First-principles data

With PET-MAD-S 1.6 (machine-learned potential), we obtain for monoclinic Mg3In3SiGe (Pm, #6) (superlattice, 1/1 stacking) a Voigt–Reuss–Hill shear modulus of 12.32 GPa, an E_VRH of 33.11 GPa and a highest zone-center phonon frequency of the computed cell of 287.4 cm^-1. With PET-MAD-S 1.6 (machine-learned potential), we obtain for SnGeTeSe (Cm) (2 + 2 superlattice) a Voigt–Reuss–Hill shear modulus of 17.79 GPa, an E_VRH of 44.15 GPa, a highest zone-center phonon frequency of the computed cell of 186.7 cm^-1, a ν (Hill average) of 0.241, a polycrystalline P-wave velocity of 2.996 km/s and a transverse elastic wave velocity in the polycrystal of 1.750 km/s. With PET-OMAD-S (machine-learned potential), we obtain for tetragonal HgZnSiSe2S2 (P-4, #81) (superlattice, 2/2 stacking) a Voigt–Reuss–Hill shear modulus of 20.36 GPa, an E_VRH of 52.02 GPa, a ν (Hill average) of 0.278, a polycrystalline P-wave velocity of 3.495 km/s, a transverse elastic wave velocity in the polycrystal of 1.938 km/s and a Debye temperature derived from elastic moduli of 227.4 K. With r2SCAN, we obtain for zinc-blende AlAs (F-43m, #216) a Voigt–Reuss–Hill shear modulus of 45.26 GPa, an E_VRH of 113.4 GPa, a C11 of 117.6 GPa, a C12 of 55.97 GPa and a C44 of 58.55 GPa. As measured, it has a shear modulus of 42.4 GPa, a Young's modulus of 116 GPa, a C11 of 119.9 GPa (zincblende), a C12 of 57.2 GPa (zinc blende, 300 K) and a C44 of 59.4 GPa (cubic, 298 K). With MACE-MPA-0 (machine-learned potential), we obtain for tetragonal ordered ZnS0.25Se0.5Te0.25 (I-42m, #121) a Voigt–Reuss–Hill shear modulus of 25.87 GPa, an E_VRH of 67.18 GPa, a C11 of 79.50 GPa, a C12 of 45.27 GPa, a C13 of 45.26 GPa and a C33 of 70.29 GPa. With SevenNet-0 (machine-learned potential), we obtain for CrFe (P4/mmm) (3 + 3 superlattice) a Voigt–Reuss–Hill shear modulus of 49.54 GPa, an E_VRH of 140.1 GPa, a ν (Hill average) of 0.414, a polycrystalline P-wave velocity of 6.648 km/s, a transverse elastic wave velocity in the polycrystal of 2.545 km/s and a Debye temperature derived from elastic moduli of 378.5 K. Calculations on Janus SnSSe (P3m1) with LDA yield a Voigt–Reuss–Hill shear modulus of 24.89 GPa, an E_VRH of 63.89 GPa, a C11 of 122.3 GPa, a C12 of 36.70 GPa, a C13 of 31.54 GPa and a C33 of 47.59 GPa. Calculations on cubic MgInNb6 (Pm-3, #200) (superlattice, 1/1 stacking) with PET-MAD-S 1.6 (machine-learned potential) yield a Voigt–Reuss–Hill shear modulus of 20.38 GPa, an E_VRH of 58.17 GPa and a highest zone-center phonon frequency of the computed cell of 271.8 cm^-1. Calculations on monoclinic TiPdPtNiSi4 (Pm, #6) (superlattice, 1/1 stacking) with MACE-MPA-0 (machine-learned potential) yield a Voigt–Reuss–Hill shear modulus of 51.47 GPa, an E_VRH of 138.2 GPa and a highest zone-center phonon frequency of the computed cell of 333.2 cm^-1. Calculations on zinc-blende InSb (F-43m, #216) with PET-OMat-S (machine-learned potential) yield a Voigt–Reuss–Hill shear modulus of 16.38 GPa, an E_VRH of 42.90 GPa, a C11 of 50.09 GPa, a C12 of 31.17 GPa, a C44 of 23.66 GPa and a ν (Hill average) of 0.309. As measured, it has a shear modulus of 24.2 GPa (zincblende, isotropic polycrystal average), a Young's modulus of 61.9 GPa (zincblende, isotropic polycrystal average), a C11 of 66 GPa (zincblende), a C12 of 36.7 GPa (ZnS type, single crystal, adiabatic), a C44 of 31.32 GPa (zincblende, extrapolated to 0 K from 4.2 K, at 10 MHz, ultrasound) and a Poisson's ratio of 0.298 (isotropic average of measured elastic constants). Calculations on hexagonal SrLaGe4 (P6/mmm, #191) (superlattice, 1/1 stacking) with PET-OMAD-S (machine-learned potential) yield a Voigt–Reuss–Hill shear modulus of 12.25 GPa, an E_VRH of 34.12 GPa, a C11 of 74.62 GPa, a C12 of 69.65 GPa, a C13 of 28.98 GPa and a C33 of 78.03 GPa. With MACE-MPA-0 (machine-learned potential), we obtain for tetragonal ordered Li3OBr0.5Cl0.5 (P4/mmm, #123) (superlattice, 1/1 stacking) a Voigt–Reuss–Hill shear modulus of 39.82 GPa, an E_VRH of 97.00 GPa, a ν (Hill average) of 0.218, a polycrystalline P-wave velocity of 6.609 km/s, a transverse elastic wave velocity in the polycrystal of 3.968 km/s and a Debye temperature derived from elastic moduli of 564.5 K. With SevenNet-l3i5 (machine-learned potential), we obtain for rhombohedral ScInGa2O6 (R3, #146) (superlattice, 1/1 stacking) a Voigt–Reuss–Hill shear modulus of 65.99 GPa, an E_VRH of 174.1 GPa, a highest zone-center phonon frequency of the computed cell of 607.6 cm^-1, a ν (Hill average) of 0.319, a polycrystalline P-wave velocity of 6.526 km/s and a transverse elastic wave velocity in the polycrystal of 3.364 km/s. Calculations on zinc-blende AlP (F-43m) with PBE+D3(BJ) yield a Voigt–Reuss–Hill shear modulus of 46.98 GPa, an E_VRH of 119.8 GPa, a C11 of 130.4 GPa, a C12 of 67.72 GPa, a C44 of 61.63 GPa and a ν (Hill average) of 0.275. With MACE-MPA-0+D3(BJ) (machine-learned potential), we obtain for Mg2CdZnSe2S2 (C2/m) (2 + 2 superlattice) a Voigt–Reuss–Hill shear modulus of 40.60 GPa, an E_VRH of 103.0 GPa, a highest zone-center phonon frequency of the computed cell of 277.4 cm^-1, a ν (Hill average) of 0.268, a polycrystalline P-wave velocity of 5.109 km/s and a transverse elastic wave velocity in the polycrystal of 2.875 km/s. Calculations on hexagonal WMoCo3Ni3 (P-6m2, #187) (superlattice, 1/1 stacking) with MACE-MPA-0 (machine-learned potential) yield a Voigt–Reuss–Hill shear modulus of 112.5 GPa, an E_VRH of 292.5 GPa, a C11 of 398.2 GPa, a C12 of 159.6 GPa, a C13 of 158.2 GPa and a C33 of 452.7 GPa. With PET-MAD-S 1.6 (machine-learned potential), we obtain for triclinic ordered In0.25Ga0.25Al0.5As0.75Sb0.25 (P1, #1) (superlattice, 1/1 stacking) a Voigt–Reuss–Hill shear modulus of 32.88 GPa, an E_VRH of 83.42 GPa and a highest zone-center phonon frequency of the computed cell of 349.5 cm^-1. With MACE-MPA-0 (machine-learned potential), we obtain for monoclinic Fe2PdPtNi4 (Pm, #6) (superlattice, 2/2 stacking) a Voigt–Reuss–Hill shear modulus of 90.75 GPa, an E_VRH of 236.2 GPa, a ν (Hill average) of 0.301, a polycrystalline P-wave velocity of 5.445 km/s, a transverse elastic wave velocity in the polycrystal of 2.903 km/s and a Debye temperature derived from elastic moduli of 416.2 K. With PET-OMAD-S (machine-learned potential), we obtain for Be2YNbSiGe (P-3m1) (2 + 2 superlattice) a Voigt–Reuss–Hill shear modulus of 110.4 GPa, an E_VRH of 257.6 GPa, a C11 of 291.0 GPa, a C12 of 73.22 GPa, a C13 of 53.61 GPa and a C33 of 227.6 GPa. With MACE-MPA-0 (machine-learned potential), we obtain for tetragonal ordered TiTa0.5Nb0.5Ru2 (P4/mmm, #123) (superlattice, 1/1 stacking) a Voigt–Reuss–Hill shear modulus of 65.35 GPa, an E_VRH of 178.1 GPa, a C11 of 346.6 GPa, a C12 of 129.1 GPa, a C13 of 178.7 GPa and a C33 of 277.7 GPa. Calculations on orthorhombic MgGeAsP (I212121, #24) (superlattice, 1/1 stacking) with MACE-MPA-0 (machine-learned potential) yield a Voigt–Reuss–Hill shear modulus of 21.76 GPa, an E_VRH of 58.64 GPa, a highest zone-center phonon frequency of the computed cell of 338.6 cm^-1, a ν (Hill average) of 0.347, a polycrystalline P-wave velocity of 5.130 km/s and a transverse elastic wave velocity in the polycrystal of 2.480 km/s. Calculations on tetragonal ordered Al0.5Ga0.5P (P-4m2, #115) (superlattice, 1/1 stacking) with MACE-MPA-0+D3(BJ) (machine-learned potential) yield a Voigt–Reuss–Hill shear modulus of 42.23 GPa, an E_VRH of 110.0 GPa, a ν (Hill average) of 0.303, a Vickers hardness predicted by an empirical model of 6.377 GPa, a polycrystalline P-wave velocity of 6.771 km/s and a transverse elastic wave velocity in the polycrystal of 3.601 km/s. Calculations on AuAgInSn (Pmm2) (1 + 1 superlattice) with MACE-MPA-0 (machine-learned potential) (remark: doubtful: it relaxed to a cell whose proportions differ from the given one's by over 8%) yield a Voigt–Reuss–Hill shear modulus of 10.01 GPa, an E_VRH of 27.97 GPa and a highest zone-center phonon frequency of the computed cell of 160.5 cm^-1. Calculations on FeNiSeTe (P3m1) (1 + 1 superlattice) with PET-OMat-S (machine-learned potential) yield a Voigt–Reuss–Hill shear modulus of 13.02 GPa, an E_VRH of 36.83 GPa and a highest zone-center phonon frequency of the computed cell of 161.4 cm^-1. With PBEsol+D3(BJ), we obtain for trigonal ordered Sn0.5Ge0.5SSe (P3m1, #156) (superlattice, 1/1 stacking) a Voigt–Reuss–Hill shear modulus of 23.41 GPa, an E_VRH of 60.36 GPa, a C11 of 126.3 GPa, a C12 of 44.00 GPa, a C13 of 30.07 GPa and a C33 of 41.72 GPa. Calculations on CdHgZn2S4 (P3m1) (1 + 1 superlattice) with Stillinger-Weber (force field) yield a Voigt–Reuss–Hill shear modulus of 32.58 GPa, an E_VRH of 86.39 GPa, a C11 of 133.8 GPa, a C12 of 59.48 GPa, a C13 of 56.36 GPa and a C33 of 132.1 GPa. Calculations on orthorhombic BaSrZrSnO6 (Pmm2, #25) (superlattice, 2/2 stacking) with rigid-ion Morse (force field) yield a Voigt–Reuss–Hill shear modulus of 95.03 GPa, an E_VRH of 239.5 GPa, a ν (Hill average) of 0.260, a polycrystalline P-wave velocity of 6.867 km/s, a transverse elastic wave velocity in the polycrystal of 3.909 km/s and a Debye temperature derived from elastic moduli of 534.5 K. Calculations on rhombohedral ordered AlAs0.5P0.5 (R3m, #160) (superlattice, 1/1 stacking) with GFN1-xTB (tight binding) yield a Voigt–Reuss–Hill shear modulus of 33.57 GPa, an E_VRH of 86.61 GPa, a ν (Hill average) of 0.290, a Vickers hardness predicted by an empirical model of 5.069 GPa, a polycrystalline P-wave velocity of 6.056 km/s and a transverse elastic wave velocity in the polycrystal of 3.294 km/s. Calculations on LaScTa2O8 (Cm) with SevenNet-l3i5 (machine-learned potential) yield a Voigt–Reuss–Hill shear modulus of 40.45 GPa, an E_VRH of 104.6 GPa, a ν (Hill average) of 0.293, a polycrystalline P-wave velocity of 4.538 km/s, a transverse elastic wave velocity in the polycrystal of 2.457 km/s and a Debye temperature derived from elastic moduli of 339.4 K. Calculations on IrNiCu2 (P3m1) with PET-OMat-S (machine-learned potential) yield a Voigt–Reuss–Hill shear modulus of 76.78 GPa, an E_VRH of 203.1 GPa, a C11 of 332.1 GPa, a C12 of 158.7 GPa, a C13 of 113.6 GPa and a C33 of 295.5 GPa. With PBE, we obtain for orthorhombic ordered Ga0.5Al0.25In0.25Sb (Pmm2, #25) (superlattice, 1/1 stacking) (remark: doubtful) a Voigt–Reuss–Hill shear modulus of 21.83 GPa, an E_VRH of 56.08 GPa, a ν (Hill average) of 0.285, a Vickers hardness predicted by an empirical model of 3.296 GPa, a polycrystalline P-wave velocity of 3.795 km/s and a transverse elastic wave velocity in the polycrystal of 2.082 km/s. With Stillinger-Weber (force field), we obtain for trigonal ordered Hg0.5Zn0.5Te0.25S0.25Se0.5 (P3m1, #156) (superlattice, 3/3 stacking) a Voigt–Reuss–Hill shear modulus of 24.30 GPa and an E_VRH of 65.06 GPa.